C7H11NO4 (P21): theory against experiment

### Volume
| source | value | notes |
|---|---|---|
| r2SCAN+rVV10 | 7.72 Å³/atom | calculated |
| HSE06+D3(BJ) | 8.021 Å³/atom | calculated |
| r2SCAN+D3(BJ) | 7.822 Å³/atom | calculated |
| PET-OMAD-S+D3(BJ) (machine-learned potential) | 7.799 Å³/atom | calculated |
| rVV10 | 7.887 Å³/atom | calculated |
| expt. | 8.09 Å³/atom | 100 K, diffraction |